Computed values

As measured, unstrained LaAlO3 (R-3c) has a band gap of 5.6 eV (single crystal, optical measurement). At the r2SCAN+D4 level, rhombohedral LaAlO₃ (space group R3̄c) (+2.4% biaxial strain in the (10-10) plane, other dimensions held) shows a calculated E_g (direct) of 4.374 eV. According to r2SCAN+SOC, AgLiTe (space group Pnma) has a calculated E_g (direct) of 1.233 eV. At the DFT-PBEsol level, BaScSiF (space group P4/nmm) (-0.75% biaxial strain in the (100) plane) shows a calculated E_g (direct) of 0.455 eV. According to DFT-HSE06, SrAl₂Si₂O₈ (space group P3̄) (on the lattice of BaAl2Si2O8) has a calculated E_g (direct) of 6.540 eV. Experimentally, TlBiS2 (R-3m) at ambient pressure has a band gap of 0.4 eV. At the TASK level, TlBiS₂ (space group R3̄m) (at 0.5 GPa) shows a calculated E_g (direct) of 1.393 eV. According to HISS, Cd₂AsI (space group I4̄2d) (on the lattice of Cd2AsBr) has a calculated E_g (direct) of 1.959 eV. According to vdW-DF-C09, I2Br (space group C2) has a calculated E_g (direct) of 1.177 eV. At the LDA (VWN) level, KICl2 (space group R-3m) shows a calculated E_g (direct) of 2.433 eV. According to DD-RSH-CAM, HfSnO₄ (space group P4̄2₁m) has a calculated E_g (direct) of 5.751 eV. According to GFN1-xTB (tight binding), B₇N₄P₃ (space group I4̄m2) (at 3 GPa) has a calculated E_g (direct) of 2.755 eV. According to B3PW91, CsKPdCl4 (space group Pmmm) has a calculated E_g (direct) of 3.532 eV. According to DFT (LDA), AlPS4 (space group I-4) (+1% biaxial strain in the (001) plane) has a calculated E_g (direct) of 2.492 eV. According to r2SCANh, BaSrMgMoO₆ (space group F4̄3m) has a calculated E_g (direct) of 3.335 eV. According to DD-r2SCANH+SOC, SrTeF₆ (space group C2/m) has a calculated E_g (direct) of 8.191 eV. In the lab, unstrained Cu2ZnGeSe4 (I-4) shows a band gap of 1.38 eV (powder, diffuse reflectance). According to DFT-HSE06, stannite Cu2ZnGeSe4 (space group I-42m) (+5.4% shear strain between [001] and [100]) has a calculated E_g (direct) of 0.851 eV, an E_strained − E_unstrained of 8.340 meV/atom and a τ_shear of 2.194 GPa. According to DFT-r2SCAN, CsCdP (space group P6̄m2) has a calculated E_g (direct) of 0.700 eV. According to DFT-HSE06, FrNa₂TaO₄ (space group I4̄2m) has a calculated E_g (direct) of 4.848 eV. Experiment gives unstrained GeCu2O4 (I41/amd) an ordered moment of 0.89 μB (for Cu, 2 K, neutron powder diffraction). According to DFT-HSE06, GeCu₂O₄ (space group Fddd) (-1% biaxial strain in the (110) plane) has a calculated E_g (direct) of 3.794 eV, a maximum site-projected spin moment of 0.763 Bohr magnetons, an E_strained − E_unstrained of 1.126 meV/atom and an average in-plane stress (tensile positive) of -1.657 GPa. In the lab, LaZnPO (P4/nmm) shows a band gap of 1.5 eV (approximate). At the DFT-HSE06 level, LaZnPO (space group R-3m) shows a calculated E_g (direct) of 1.989 eV. At the LC-ωPBE level, GaAlBAs₃ (space group P3m1) (-1.5% biaxial strain in the (0001) plane) shows a calculated E_g (direct) of 6.037 eV. At the DFT-PBEsol level, ScSnIO6 (space group P312) (-1.2% biaxial strain in the (0001) plane) shows a calculated E_g (direct) of 0.928 eV. According to optB88-vdW, Al₆NP₅ (space group P3m1) has a calculated E_g (direct) of 0.765 eV. At the HISS level, Cu2SiSe3 (space group Imm2) (on the lattice of Cu2SiS3) shows a calculated E_g (direct) of 1.168 eV. According to DFT-r2SCAN, LiAlTe2O8 (space group C2/m) has a calculated E_g (direct) of 2.097 eV. At the HSEsol level, B₂NP (space group P4̄m2) (+1.2% biaxial strain in the (110) plane) shows a calculated E_g (direct) of 2.074 eV. At the DSH level, Cs2NaLiTe2 (space group P-4m2) shows a calculated E_g (direct) of 3.906 eV. At the DFT-HSE06 level, InAl4As4Sb (space group R3m) (on the lattice of InAl4P4Sb) shows a calculated E_g (direct) of 1.743 eV. According to r2SCAN+rVV10, Pb₃HfTi₂O₉ (space group P4mm) (remark: doubtful: it relaxed to a cell whose proportions differ from the given one's by over 8%) has a calculated E_g (direct) of 2.364 eV. When unstrained SnBr2 (Pnma) is measured, the band gap is 3.5 eV (single crystal, 300 K, optical absorption). According to DD-PBE0+SOC, SnBr₂ (space group C2/m) (+0.75% uniaxial strain along [100]) has a calculated E_g (direct) of 2.891 eV. At the r2SCANh level, Rb₂SrMgSb₂ (space group P4̄m2) (on the lattice of Rb2CaMgSb2) shows a calculated E_g (direct) of 2.085 eV. According to DFT-r2SCAN, Sn5S2Te3 (space group Cm) (remark: doubtful: the gap is so narrow that the bands may be crossed or inverted) has a calculated E_g (direct) of 0.090 eV. According to MN15-L, AgIn₂AsSe₂ (space group I4̄m2) (on the lattice of AgIn2PSe2) has a calculated E_g (direct) of 0.263 eV.